Computed values

Task: estimate the HSE06+D3 result for rock-salt CrN.
Answer: theoretical minimum vertical gap between the valence and conduction bands 1.88 eV

Task: estimate the RPBE result for NaCl-type AgF (remark: without LO-TO splitting).
Answer: highest Γ-point phonon frequency 124 cm-1
Experimentally, AgF (Fm-3m) has a zone-centre TO phonon of 176 cm⁻¹ (low temperature).

Task: estimate the HSE06 result for lead hafnium oxide (PbHfO3) (space group #55).
Answer: ε_inf 5.15

Q: What does PBEsol give for Al2MgO4 spinel?
A: The unit-cell parameter a is 8.109 Å.
Experiment gives it a = 8.083 Å (face-centred cubic).

Task: estimate the rVV10 result for C15 Rh2Sm.
Answer: formation energy from the elements -0.68 eV/atom
Experimentally, Rh2Sm (Fd-3m) has a formation enthalpy of -197 kJ/mol, or -0.679 eV per atom (by direct synthesis calorimetry).

Q: What does BEEF-vdW give for O'3-NaNiO2 (space group #12)?
A: The net magnetization is 0.25 μB per atom.

Task: estimate the PBEsol result for zinc molybdenum oxide (Zn2Mo3O8) (space group #186).
Answer: volume per atom 10.9 Å³ per atom
As measured, it has a volume of 10.94 Å³/atom (diffraction).

Q: What does r2SCAN+D3 give for alpha-Ti (space group P63/mmc)?
A: The v_L is 6.43 km/s, the transverse sound velocity is 3.41 km/s and the Debye temperature θ_D is 441 K.
Measurements on it find a longitudinal speed of sound of 6070 m/s (298 K), a transverse speed of sound of 3092 m/s (hcp, polycrystal) and a Debye temperature of 415 K (α, A3).

Q: What does MS2 give for strontium tin selenide (Sr2SnSe5) (space group #18)?
A: The formation energy from the elements is -1.27 eV/atom.

Q: What does PBE0 give for α-O8W2Zr?
A: The theoretical minimum vertical gap between the valence and conduction bands is 6.10 eV.
As measured, it has a band gap of 4.0 eV.

Task: estimate the revPBE+D3 result for C4HgK2N4 (space group #227).
Answer: effective isotropic shear modulus μ 2.26 GPa, tensile modulus (isotropic) 6.42 GPa, aggregate Poisson's ratio 0.420, elastic modulus C11 18.6 GPa, elastic modulus C12 10.8 GPa and elastic modulus C13 10.8 GPa

Task: estimate the vdW-DF2 result for rhombohedral Bi2Te3 (space group R-3m).
Answer: incompressibility 21 GPa
Experiment gives it a bulk modulus of 32.5 GPa (alpha, rhombohedral tetradymite).

Task: estimate the optB88-vdW result for anglesite (O4PbS) (space group #62).
Answer: volume per atom 13.4 Å³ per atom

Q: What does BEEF-vdW give for orthorhombic GaLaO3?
A: The elastic modulus C33 is 271 GPa, the elastic modulus C44 is 86.8 GPa and the elastic modulus C66 is 95.3 GPa.

Task: estimate the DD-RSH-CAM with spin-orbit coupling result for ZB AsGa (based on the r2SCAN crystal structure).
Answer: theoretical band-gap energy 1.42 eV
As measured, it has a band gap of 1.43 eV (bulk).

Q: What does PBE give for I2O6Pd (space group #61)?
A: The volume per atom is 17.5 Å³ per atom.
When it is measured, the volume is 14.76 Å³/atom (293 K, diffraction).